First-principles data

At the HSE06 level, cubic Zn$_4$B$_6$O$_{13}$ in I-43m shows a calculated smallest valence-to-conduction band separation at the same k-point of 5.70 eV. Experimentally, it has a band gap of 5.71 eV (UV cutoff edge in transmission).